Calculated properties

| Compound | Space group | lab value | Theory | Result |
|---|---|---|---|---|
| GeMnO₄Zn | Pnma | - | r2SCAN+U | largest spin moment within a sphere 4.24 μB; best other order less best altermagnet -2.3 meV per magnetic atom |
| GdBi2O4I | P4/mmm | - | r2SCAN | largest spin moment within a sphere 6.89 μB |
| CaMn₂O₄ marokite | - | ordered moment 3.6 μB (orthorhombic, for Mn, 4.2 K) | r2SCAN+U | largest spin moment within a sphere 3.30 μB; best other order less best altermagnet -26 meV per magnetic atom |
| KLiPaSe₃ | Cmcm | - | r2SCAN+rVV10 | largest spin moment within a sphere 0.98 μB; best other order less best altermagnet -1.9 meV per magnetic atom |
| F₈K₂Ru | C2/m | - | r2SCAN | largest spin moment within a sphere 1.61 μB |
| BaCoGe | P4/nmm | - | r2SCAN+rVV10 | largest spin moment within a sphere 1.44 μB |
| CoCu₃La₄ | P4/mmm | - | r2SCAN | largest spin moment within a sphere 1.56 μB |
| MnNi₃Zr₂ | P6₃/mmc | - | r2SCAN | largest spin moment within a sphere 3.23 μB; best other order less best altermagnet -77 meV per magnetic atom |
| Co₂Y₂Zr | Immm | - | r2SCAN | largest spin moment within a sphere 0.80 μB |
| LaMnOSb | P4/nmm | ordered moment 3.45 μB (for Mn, at about 2 K, by neutron diffraction, on a powder) | r2SCAN | largest spin moment within a sphere 4.07 μB |
| FeK₂Li₃O₄ | P2₁/c | - | r2SCAN+U | largest spin moment within a sphere 3.71 μB; best other order less best altermagnet -1.3 meV per magnetic atom |
| CoNi₂Ta | I4/mmm | - | r2SCAN | largest spin moment within a sphere 1.28 μB |
| FeTa₃W₂ | P4/mmm | - | r2SCAN | largest spin moment within a sphere 1.75 μB |
| CaVTeO6 | P-31c | - | r2SCAN | largest spin moment within a sphere 0.77 μB |
| hauerite (MnS2) | Pa-3 | ordered moment 5 μB (pyrite, for Mn) | r2SCAN | largest spin moment within a sphere 4.28 μB; best other order less best altermagnet -4.3 meV per magnetic atom |
| FeCu4Al5 | P4/mmm | - | r2SCAN | largest spin moment within a sphere 1.00 μB |
| Cr₂Pd₃Pt₃ | Pmmm | - | r2SCAN | largest spin moment within a sphere 3.34 μB |
| L12 FePt₃ | - | ordered moment 3.3 μB (for Fe, neutron diffraction) | r2SCAN | largest spin moment within a sphere 3.61 μB |
| CoO₅Ti₂ | C2/c | - | r2SCAN+U | largest spin moment within a sphere 2.61 μB; best other order less best altermagnet -0.4 meV per magnetic atom |
| F₆NiTi | Fm3̄m | - | r2SCAN+U | largest spin moment within a sphere 1.77 μB |
| K5TcO4F2 | Amm2 | - | r2SCAN | largest spin moment within a sphere 0.90 μB |
| CoNa₅O₂S | P4/mmm | - | r2SCAN | largest spin moment within a sphere 1.69 μB |
| CrSiZr | Pnma | - | r2SCAN | largest spin moment within a sphere 2.72 μB; best other order less best altermagnet -309 meV per magnetic atom |
| F₅Li₂Mn | C2/c | - | r2SCAN+U | largest spin moment within a sphere 3.29 μB; best other order less best altermagnet -0.4 meV per magnetic atom |